Calculated properties

| formula | symmetry | system | experiment | method | remark | result |
|---|---|---|---|---|---|---|
| B2 VRu | - | Lu substituting for vanadium, with 12.5% lutetium | - | PBEsol | doubtful | degree of spin polarisation around E_F 25.61 %; net spin magnetic moment per cell 3.947 Bohr magnetons; maximum local spin moment 0.743 Bohr magnetons |
| MgScGa | #194 | - | - | BEEF-vdW | - | near-Fermi-level density of states (DOS, window half-width ≈ 0.4 eV) 0.348 states/eV per atom |
| V₃W₃N₄ | #99 | - | - | PET-MAD-S 1.6 (machine-learned potential) | - | formation enthalpy -0.75 eV/atom |
| β-Li₃TaO₄ | - | - | smallest direct gap 4.85 eV (diffuse reflectance) | HSE06 | - | theoretical maximum bandgap in the neighbourhood of the Fermi energy 6.125 eV; theoretical gap between the highest occupied and lowest unoccupied levels 6.125 eV |
| PdCu₄ | #12 | - | - | LDA | - | theoretical bandgap energy 0.00 eV |
| La₃PdSn₃Ge₂ | #157 | neutral Pd on the Ge site, cell size N_atoms = 27 | - | LDA | - | near-Fermi-level density of states (DOS, window half-width ≈ 0.4 eV) 0.568 states/eV per atom |
| Mg₂Sc₂Au₂AgZn | #115 | neutral Ag on the Au site (site 2 of 2), 32-atom supercell, referenced to the pure elements | - | PBEsol | - | formation energy 1.00 eV |
| alpha-cristobalite GeO₂ | - | Sb substituting for Ge, site fraction 1/8 | - | r2SCAN | - | cell parameter a 5.007 Å; lattice parameter c 7.512 Å; average of the 4 shortest interatomic distances from the doping site 1.975 Å; atomic volume change ΔΩ/Ω_0 6.346 % |
| Au₈Sn(001) surface | #139 | 6.1 Å thick film | - | HSE12 | - | theoretical bandgap energy 0.00 eV |
| Pd₈Si₂P(110) surface | #12 | 3.9 Å thick film | - | r2SCAN | - | E_surf 1.54 J/m2 |
| WMo₅Ir₄Pt₂ | #25 | neutral Mo-site vacancy (site 1 of 5), cell size N_atoms = 48 | - | HSE06 | - | near-Fermi-level density of states (DOS, window half-width ≈ 0.4 eV) 0.561 states/eV per atom |
| Mg3AgCu2 | P4/mmm | neutral C interstitial, 24-atom cell, from the pure elements | - | HSE06 | doubtful: it includes the strain energy of another functional's geometry | formation energy 2.18 eV |